Calculated properties

| Crystal | Symmetry | Theory | Cell volume per atom [Å^3/atom] | experimental value |
|---|---|---|---|---|
| niobium nitride NbN | R3m | r2SCAN-L | 10.9 | NbN (Fm-3m): volume = 10.47 Å³/atom (diffraction) |